LaCoNiAs2 [F222] was studied in PBEsol, where its net spin moment equals 0.1 Bohr magnetons per atom.
Within HSE06+D3(BJ), La4Pt4IBr3 [Cm] (remark: doubtful: it includes the strain energy of another functional's geometry) is found to have a mixing energy relative to LaPtI and LaPtBr in the P-3m1 structure of 2.940 meV atom⁻¹.
Within r²SCAN, Cr2NiAu3Pd2 [Fmmm] is found to have an atomic volume of 15 Å³ per atom.
Measurements on unstrained GaAs (cubic, F-43m) find a band gap of 1.42 eV (direct). Within PBEsol, SC16 gallium arsenide (biaxial ε∥ = +2.25%, (111) plane) is found to have a theoretical band gap of 0.0 eV.
Within MACE-MPA-0 (machine-learned potential), Mg3HfZrTiN6 [C2] is found to have a formation energy of -1.4 eV/atom.
Within MACE-MPA-0 (machine-learned potential), LiSc2NbO6 [R3] (+4.5% biaxial strain in the (0001) plane) is found to have a lowest zone-center optical phonon frequency (negative if imaginary) of 136.1 cm⁻¹.
Within LDA, CdPbSSe [R3m] is found to have a theoretical band gap of 0.9 eV.
Within LDA, Li4Mg2ZnCdAs4 [I-42m] is found to have a direction-averaged hole mass mh (harmonic mean) of 0.182 m_e and a frequency of the highest optical mode at Γ in the computed cell of 396.1 cm⁻¹.
Ba2Sn [I4/mmm] was studied in r²SCAN (remark: doubtful: it relaxed to a cell whose proportions differ from the given one's by over 8%), where its near-Fermi-level density of states (DOS, window half-width ≈ 0.2 eV) equals 0.878 states/eV per atom and its ⟨vF⟩ equals 4.558 10⁵ m/s.
ScZrTi2P2 [I4mm] was studied in PET-MAD-S 1.6 (machine-learned potential), where its bulk modulus K equals 124 GPa.
Within r2SCAN+D3(BJ), AuBrCl [P21/m] is found to have an atomic volume of 27 Å³ per atom.
LiSb3O4F2 [Amm2] was studied in r²SCAN, where its formation energy equals -1.7 eV/atom.
Mo2SeTe3 [Pm] (+3% axial strain in the [100] direction) was studied in rVV10, where its lowest zone-center optical phonon frequency (negative if imaginary) equals 89.44 cm⁻¹.
Experiment gives unstrained AgAlTe2 (I-42d) a volume of 29.31 Å³/atom (diffraction). AgAlTe2 [Pmn21] (+1.6% biaxial strain in the (100) plane) was studied in LDA, where its atomic volume equals 30 Å³ per atom.
MgYAu2Cd2 [P-3m1] was studied in AM05, where its theoretical band gap equals 0.0 eV.
Within PBEsol, YTiB4 [P6/mmm] (on the lattice of YZrB4) is found to have a phonon-limited basal-plane resistivity at 300 K of 9.158 uOhm cm, a phonon-limited electrical resistivity ρc at 300 K of 14.07 uOhm cm, an electron-phonon coupling strength λ of 0.280 and an electron mean free path (EMFP) at 300 K of 12.39 nm.
Within PBEsol, Hf2Sn [Cmmm] (+2% biaxial strain in the (100) plane, other dimensions held) is found to have a lowest zone-center optical phonon frequency (negative if imaginary) of 79.18 cm⁻¹.
In experiments on CsCuC2 (P42/mmc), the highest zone-centre phonon is 1945 cm⁻¹ (powder, Raman). CsCuC2 [P4/mmm] was studied in r²SCAN (remark: without LO-TO splitting), where its highest Γ-point phonon frequency equals 1986 cm⁻¹.
Within PBEsol, RbAgPbF6 [P312] is found to have a formation energy of -1.9 eV/atom.
SrAg2Y [Fm-3m] (lattice fixed to that of SrMg2Y) was studied in HSE06, where its near-Fermi-level density of states (DOS, window half-width ≈ 0.2 eV) equals 0.817 states/eV per atom and its ⟨vF⟩ equals 5.494 10⁵ m/s.
Within PBEsol, FrKF2 [R-3m] is found to have a lowest zone-center optical phonon frequency (negative if imaginary) of 63.13 cm⁻¹, an average ε∞ of 2.410, a static refractive index n(0) averaged over directions of 1.552 and a signed birefringence (nε − nω) of -0.037.
Within r²SCAN, Zr3NbC4 [Cmmm] is found to have a formation energy of -1.0 eV/atom.
YTiRu2 [P4/mmm] was studied in PET-OMat-S (machine-learned potential) (remark: without LO-TO splitting), where its highest Γ-point phonon frequency equals 289 cm⁻¹.
ilmenite-type zinc metastannate (biaxial ε∥ = +3%, (0001) plane) was studied in rigid-ion Morse (force field), where its strain-induced change in total energy equals 20.93 meV atom⁻¹ and its mean in-plane stress (negative in compression) equals 9.566 GPa.